Computed values

- PdAgAu4 [C2/m, No. 12]: PET-MAD-S 1.6 (machine-learned potential) shear modulus (Hill average) 26.92 GPa, Young's modulus (Hill average) 74.97 GPa, Poisson's ratio (Hill average) 0.393, longitudinal speed of sound in a polycrystal 3.077 km/s, transverse speed of sound in a polycrystal 1.294 km/s, elastic Debye temperature 168.6 K
- Zn4PbS5 [I4/mmm, No. 139]: r2SCAN density of states within about 0.2 eV of the Fermi level 0.089 states/eV per atom
- CoAg4 [Ibam, No. 72], +1.5% [100] uniaxial strain, lateral dimensions fixed: PET-OMat-S (machine-learned potential) energy relative to the unstrained cell 1.173 meV/atom, uniaxial stress, positive in tension 1.461 GPa
- cadmium diarsenate (Cd2As2O7) [P-1, No. 2], fixed Mg2As2O7 cell: r2SCAN onset of strong absorption (10 per μm) 4.546 eV, reflectance at 589 nm 10.64 %, refractive index at 589 nm 1.968, extinction coefficient at 589 nm 0.000, refractive index at 193 nm 2.136, extinction coefficient at 193 nm 0.547
- chalcopyrite AISe [I-42d, No. 122], +2.4% uniaxial deformation along [001]: HSE06 calculated band gap 0.99 eV [experiment: unstrained AgInSe2 (I-42d): band gap 1.2 eV]
- GaCsSe3 [Cc, No. 9], applied [100]–[010] shear of +3%: HSE06 mean distance to the nearest neighbour 2.645 Å, shortest distance from Cs to its first shell of neighbours 3.698 Å, longest distance from Cs to its first shell of neighbours 4.086 Å
- ordered Mg0.5Zn0.5O [Pmmn, No. 59]: HSE06 calculated smallest direct gap 4.746 eV [experiment: Mg0.5Zn0.5O (alloy, P63mc): band gap 4.5 eV (film)]
- NbCo3Si4 [R3]: r2SCAN density 6.504 g/cm³, mean distance to the nearest neighbour 2.317 Å, lattice constant a 6.407 Å, lattice constant c 8.232 Å, mean distance from the Nb site to its 13 nearest neighbours 2.671 Å
- Mn2Ti7 [C2/m, No. 12], (001)-plane biaxial strain: +1.6%: OFR2 volume 15.5 Å³ per atom
- krypton (Kr) [Fm-3m, No. 225], at 3 GPa: r2SCAN+D3(BJ) mean electron mass 0.38 electron masses [experiment: Kr (solid, Fm-3m) at ambient pressure: electron mass 0.5 m_e (from Wannier series of methyl iodide impurity, impurity absorption spectra)]
- Co3Ti3Ge2Si [P-62m, No. 189], -3% uniaxial deformation along [11-20]: PBEsol lattice constant a 6.060 Å, lattice constant c 3.705 Å, density 7.089 g/cm³, mean distance to the nearest neighbour 2.407 Å, shortest distance from Co to its first shell of neighbours 2.326 Å, longest distance from Co to its first shell of neighbours 2.931 Å
- hexagonal-diamond germanium [P6_3/mmc, No. 194], (11-20)-plane biaxial strain: +4.5%: r2SCAN calculated band gap 0.00 eV
- alpha-PbO2-type tin(IV) oxide [Pbcn, No. 60]: vdW-DF-cx calculated band gap 1.42 eV [experiment: SnO2 (Pbcn): band gap 3.74 eV (film, optical transmission)]
- L10 PtCo [P4/mmm, No. 123], (001)-plane biaxial strain: -2.25%: HSE03 (remark: doubtful: the run may have ended in a false, metastable or unconverged electronic or spin state) density of states within about 0.2 eV of the Fermi level 0.466 states/eV per atom, spin polarisation near the Fermi level -47.42 %, largest spin moment on one atom 2.438 μB [experiment: PtCo (P4/mmm): ordered moment 1.7 μB (for Co, on a powder)]
- LuBaP2O8 [P-3m1, No. 164], at 4 GPa: r2SCAN+SOC calculated band gap 0.00 eV
- Ca3BeN2O [P4/mmm]: r2SCAN volume 14.2 Å³ per atom
- Pb7Se3Te4 [R-3m], -0.8% uniaxial strain along [0001]: r2SCAN volume 32.4 Å³ per atom
- Zn4SeSTe2 [C2, No. 5]: Stillinger-Weber (force field) volume 24.9 Å³ per atom
- vanadium(IV) sulfide (VS2) [Fmm2, No. 42]: r2SCAN+D3(BJ) volume 17.6 Å³ per atom
- Al3NAs2 [P3m1, No. 156]: PBEsol volume 18.3 Å³ per atom
- GaAl3P4 [Pmm2], -1.5% biaxial strain in the (100) plane: PBEsol longest distance from Ga to its first shell of neighbours 2.355 Å, strain normal to the (100) plane 1.017 %
- NiTiSc [P-62m, No. 189]: r2SCAN+rVV10 volume 16.6 Å³ per atom
- Na2BaGeSSe3 [Cm, No. 8], (001)-plane biaxial strain: +2%: LMBJ calculated smallest direct gap 2.722 eV
- SnZnTe2 [P63mc]: LDA (remark: doubtful: it includes the strain energy of another functional's geometry) energy of formation -0.18 eV per atom